First-principles data

formula	symmetry	system	functional	volume [Å^3/atom]	experiment
antifluorite magnesium germanide	-	biaxially strained by +1% in the (111) plane	SevenNet-l3i5+D3(BJ) (machine-learned potential)	21.4	-
tetragonal Sr4Au3Sb	I4/mmm, no. 139	biaxially strained by +1% in the (001) plane	DFT (PBEsol)	28.2	-
orthorhombic CsAuO	Cmcm, no. 63	-	DFT (r2SCAN)	30.8	CsAuO (I4/mmm): volume 26.54 Å³/atom (diffraction)
hexagonal nitrogen	P63/mmc, no. 194	pressurized to 0.5 GPa	DFT (LDA)	16.6	-
monoclinic NbVIr10	C2/m, no. 12	-	SCAN+rVV10	13.7	-
Na2SrSiSe4	I-42m	-	hybrid DFT (HSE06)	27.2	-
tetragonal In2Al2PSb3	P-4m2, no. 115	-	r2SCANh	29.6	-
hexagonal TiZnIn	P63/mmc, no. 194	-	DFT (r2SCAN)	17.5	-
monoclinic Ca2Fe2Pb2C	C2/m, no. 12	biaxially strained by -3% in the (001) plane	DFT (PBEsol)	19.2	-
SrTiNiAs2	I-4m2	-	MACE-MPA-0 (machine-learned potential)	20.6	-
Ta3V2CN4	P3m1	-	SG4	9.9	-
trigonal InNi8CuSn2	P3m1, no. 156	-	HISS	12.6	-
cubic ZrRuCo4	F-43m, no. 216	biaxially strained by +2% in the (001) plane	SevenNet-0 (machine-learned potential)	13.0	-
TaTi2Se6	C2/m	-2.4% biaxial strain in the (001) plane	HSE06+D3(BJ)	20.3	-
tetragonal Sr2Pt4AgSb3	P-4m2, no. 115	-	DFT (r2SCAN)	22.8	-
tetragonal Nb2Si3C5	I-4m2, no. 119	-	DFT (PBEsol)	11.8	-
Hg4Zn2SeTe5	Cm	-	DFT (PBEsol)	31.3	-
La2AuZnSi2	P-6m2	-	SevenNet-0 (machine-learned potential)	23.1	-
TlH3Cu2S2O10	C2/m	-	DFT (PBEsol)	11.0	-
orthorhombic Ti3GaN	Cmcm, no. 63	-	MACE-MPA-0 (machine-learned potential)	13.8	-
rhombohedral AuCuBr6	R-3, no. 148	-	PET-OMAD-S (machine-learned potential)	26.1	-
monoclinic Ag2CuPS4	C2, no. 5	-	hybrid DFT (HSE06)	20.2	-
tetragonal IrGa4Al	I4/mcm, no. 140	-	r2SCAN+rVV10	16.4	-
trigonal AgNi8CuSn2	P3m1, no. 156	-	MACE-MPA-0 (machine-learned potential)	13.0	-